Simulation summary

r²SCAN+rVV10 predicts that a (011̄2) slab of barium silver sulfide (Ba₆AgS₅) in P3̄m1, #164 has a surface energy of 0.62 J/m².

r²SCANh predicts that CdBe₇Ge₇SiN₁₆ in P1, #1 has a net magnetic moment of 0.00 μB per atom.

r2SCAN predicts that a (101̄0) slab of WRu₃ intermetallic in P6₃/mmc, #194 has a work function of 4.76 eV.

r²SCAN+rVV10 predicts that K7AsTeS in P63mc has a net magnetic moment of 0.00 μB per atom.

HSE06 gives Cu₂SiS₃ in C2, #5 a computed band gap of 1.59 eV. Experimentally, Cu2SiS3 (phase not stated) has a band gap of 2.56 eV.

r2SCAN predicts that Ba8Hf6O19(O2) in C2 has a net magnetic moment of 0.00 μB per atom.

r2SCAN gives AuZnAl intermetallic in F4̄3m, #216 a volume of 18.1 Å³ per atom.

r2SCAN predicts that silver nickelate (AgNiO₂) in P2₁/m, #11 has a largest atomic moment of 0.86 μB, a magnetisation of 0.00 T, a size of the spin polarisation at Fermi level of 0.00 % and a lead of parallel spins over the best other order of -8.5 meV per magnetic atom. Experimentally, AgNiO2 (2H hexagonal, charge-ordered sqrt3 x sqrt3 cell, P6322) has an ordered moment of 1.522 μB (for Ni, 4 K, neutron powder diffraction).

r²SCAN+rVV10 gives Ta₁₃W₆Pb intermetallic in I4/mmm, #139 a volume of 17.7 Å³ per atom.

r2SCAN predicts that a (010) slab of iron gallium boride (FeGaB) in Cmcm, #63 has a work function of 4.57 eV.

r2SCAN gives Lu₂Os intermetallic in I4/mmm, #139 a net magnetic moment of 0.00 μB per atom.

DD-r²SCANH gives orthorhombic silicon disulfide a computed band gap of 4.82 eV.

r2SCAN predicts that the (10-1) surface of LiY2SbO6 in P21/c has a surface energy of 1.21 J/m².

r2SCAN gives a (110) slab of Fe₃Ga₄ intermetallic in C2/m, #12 a surface energy of 1.52 J/m².

r²SCAN+U gives Li₄Mn₂V₃Sb₃O₁₆ in Cm, #8 a volume of 11.3 Å³ per atom.

r²SCAN+U with independent particles and HSE06's gap, at long wavelengths gives Cs₃VMo₂(SO₄)₆ in P3̄, #147 (gap: HSE06, wavelength: 589, thickness: 500) a long-wave refractive index by independent particles of 1.67 and a long-wave birefringence by independent particles of 0.001.

r²SCAN+rVV10 gives cesium tin telluride (Cs₂SnTe₃) in Cmce, #64 a density of 4.99 g/cm³, an energy above competing phases of 7 meV/atom and a cohesive energy of 2.96 eV/atom.

HSEsol gives Cu₃AsS₄ in I4̄2m, #121 a computed least direct gap of 1.24 eV, a computed band gap with spin-orbit coupling of 1.11 eV, a density of 4.60 g/cm³ and an energy above competing phases of -33 meV/atom. In experiments on it, the band gap is 1.2 eV and the density is 4.4 g/cm³ (luzonite, specific gravity of mineral).

r2SCAN predicts that BeSiAs2 in Pmc21 has a volume of 18.9 Å³ per atom.

r2SCAN gives the (213) surface of CaCu2SnSe4 in I-4 (remark: may be polar) a surface energy of 0.37 J/m².

HSE06 gives Sr₆CdZr(BO₃)₆ in R3̄, #148 a computed band gap of 5.92 eV.

HSE06 gives α-PbO2-type GeO2 in Pbcn a computed least direct gap of 3.98 eV. In experiments on GeO2 (rutile, P42/mnm), the band gap is 4.6 eV (single crystal, spectroscopic ellipsometry).

r2SCAN gives V3AuC2 in C2/m a computed band gap of 0.00 eV.

r2SCAN predicts that Ti₂MoTc₂ intermetallic in R3̄m, #166 has a formation energy of -0.35 eV per atom.

r2SCAN gives Hf9Mo4Ni in P63/mmc a density of 12.43 g/cm³, an energy above competing phases of -39 meV/atom, a cohesive energy of 6.21 eV/atom and a states at Fermi level of 0.86 per eV per atom.

r²SCAN+rVV10 predicts that strontium lead sulfide (SrPbS₂) in I4₁/amd, #141 has a net magnetic moment of 0.00 μB per atom.

r²SCAN+rVV10 predicts that La₃Dy₃Cu₂Si₂S₁₄ in P3, #143 has a shear modulus of 38 GPa and a Young's modulus of 97 GPa.

HSE06 gives barium bismuth indium selenide (Ba₂BiInSe₅) in Pnma, #62 a computed band gap of 2.36 eV. Experiment gives Ba2BiInSe5 (Cmc21) a band gap of 1.4 eV.

r2SCAN gives ZrV₂₆ intermetallic in Im3̄m, #229 a formation energy of 0.01 eV per atom.

r2SCAN predicts that barium aluminosilicate (BaAl₂Si₂O₈) in P2₁/c, #14 has a hole self-trapping energy of 0.93 eV and a depth of the self-trapped hole's level of 2.30 eV.

r2SCAN gives Ca10AgO2(PO4)6 in P-3 a volume of 12.3 Å³ per atom.

r2SCAN predicts that tetragonal Ba₂YCu₃O₆ in P4/mmm, #123 has a volume of 14.7 Å³ per atom. When it is measured, the volume is 14.75 Å³/atom (diffraction).